Simulation summary

1. RbLaHgSe3 (Cmcm): r2SCAN+rVV10 m*_h,b 1.3 m0, m_h* (∥ a) 1.3 m0, c-axis hole mass m_h,c 3.0 m0
2. CdMn5Br12 (C2/m): r2SCAN+U+rVV10 m*_h,b 1.7 m0, m_h* (∥ a) 1.7 m0
3. Gd2GeBr2 (P-3m1): r2SCAN+rVV10 hole effective mass in the ab plane 1.0 m0, c-axis hole mass m_h,c 23 m0
4. MgMn2(PO4)2 (P1): r2SCAN+U m_h* (10° from b*) 7.0 m0, effective mass of holes at 18° to the ab-plane normal 12 m0, effective hole mass along a direction 18° from the a axis 15 m0
5. BaCuBSe3 (C2/m): r2SCAN+rVV10 m*_h,b 0.28 m0, effective mass of holes at an angle of 23° to [101] 1.5 m0, effective hole mass m_h parallel to [10−1] 6.3 m0
6. chromium vanadate (P21): r2SCAN+U effective mass of holes at an angle of 3° to [101] 2.0 m0, m*_h,b 4.2 m0, effective mass of holes at an angle of 4° to [10−1] 4.9 m0
7. K2VPN4 (I-4): r²SCAN hole effective mass in the ab plane 0.92 m0, c-axis hole mass m_h,c 1.2 m0
8. Cs3TlSe3 (C2/m): r2SCAN+rVV10 effective mass of holes at an angle of 3° to [101] 1.8 m0, m*_h,b 6.3 m0, effective mass of holes at an angle of 10° to [10−1] 6.5 m0
9. Sr11Ru10O33 (P-1): r²SCAN hole effective mass at 2° from the b axis 3.5 m0, effective mass of holes at an angle of 19° to [111] 20 m0
10. manganese phosphorus triselenide (R-3): r2SCAN+rVV10 hole effective mass in the ab plane 1.9 m0, c-axis hole mass m_h,c 3.9 m0
11. ErSbO4 (P21/c): r²SCAN m*_h,b 4.3 m0, effective mass of holes at an angle of 15° to [101] 4.4 m0, effective mass of holes at an angle of 16° to [10−1] 8.0 m0
12. Cs2RbCd2Br7 (I4/mmm): r2SCAN+rVV10 hole effective mass in the ab plane 2.3 m0, c-axis hole mass m_h,c 48 m0
13. BaYb2NiO5 (Immm): r2SCAN+U m_h* (∥ a) 0.75 m0, c-axis hole mass m_h,c 2.7 m0, m*_h,b 4.1 m0
14. CaIn2F6 (C2/c): r²SCAN effective mass of holes at an angle of 6° to [101] 1.7 m0, m*_h,b 2.4 m0, effective mass of holes at an angle of 12° to [10−1] 6.6 m0
15. C17H9ClO3 (P-1): r2SCAN+rVV10 effective hole mass m_h parallel to [1−10] 2.9 m0
16. K3TeS2 (P-62m): r2SCAN+rVV10 hole effective mass in the ab plane 8.1 m0, c-axis hole mass m_h,c 0.54 m0
17. Lu2MgWO6 (P1): r2SCAN+U hole effective mass at 10° from the b axis 6.5 m0, effective hole mass along a direction tilted 13° from the normal to the b–c plane 24 m0, effective mass of holes at an angle of 27° to [101] 37 m0
18. Rb3Ba2NpO6 (C2/m): r²SCAN effective mass of holes at an angle of 9° to [10−1] 17 m0, effective mass of holes at an angle of 11° to [101] 22 m0
19. KCdCrCl6 (P-31c): r2SCAN+U+rVV10 hole effective mass in the ab plane 9.6 m0, c-axis hole mass m_h,c 14 m0
20. Ba2CdZnO2Se2 (P3m1): r²SCAN hole effective mass in the ab plane 0.79 m0, c-axis hole mass m_h,c 12 m0
21. Ba2GeS5 (Cm): r2SCAN+rVV10 m*_h,b 0.64 m0, effective hole mass along a direction 10° from the a axis 1.1 m0, effective mass of holes at 10° to the ab-plane normal 8.0 m0
22. ZnTcF6 (R-3): r²SCAN hole effective mass in the ab plane 7.0 m0, c-axis hole mass m_h,c 4.4 m0
23. BaMoF7 (P21/c): r2SCAN+U effective hole mass m_h parallel to [101] 24 m0
24. TlYSnBr6 (P-31c): r2SCAN+rVV10 hole effective mass in the ab plane 1.1 m0, c-axis hole mass m_h,c 0.99 m0
25. EuI3O9 (P21/c): r²SCAN effective hole mass along a direction 14° from the a axis 2.9 m0, m*_h,b 6.5 m0, effective mass of holes at 14° to the ab-plane normal 8.4 m0
26. C10H10N2O3 (P-1): r2SCAN+rVV10 effective mass of holes at an angle of 5° to [01−1] 1.8 m0, effective hole mass along a direction 3° from the a axis 4.4 m0
27. RaSr2Po3 (P-3m1): r2SCAN+rVV10 hole effective mass in the ab plane 0.67 m0, c-axis hole mass m_h,c 0.56 m0
28. KNaLaTaO5 (P4/nmm): r²SCAN hole effective mass in the ab plane 1.7 m0
29. C20H20CuN10O8 (P-1): r2SCAN+rVV10 m_h* (6° from c) 11 m0, effective hole mass along a direction tilted 7° from the normal to the b–c plane 21 m0
30. CaAgSb (P63mc): r2SCAN+rVV10 hole effective mass in the ab plane 0.28 m0, c-axis hole mass m_h,c 0.34 m0 [experimental value: CaAgSb (Pnma): hole mass = 0.5 m_e (polycrystal, 323 K, Seebeck and Hall data)]
31. Rb2NaAuF6 (I4/m): r²SCAN hole effective mass in the ab plane 40 m0, c-axis hole mass m_h,c 3.0 m0
32. RaRuTeO6 (P312): r²SCAN hole effective mass in the ab plane 1.7 m0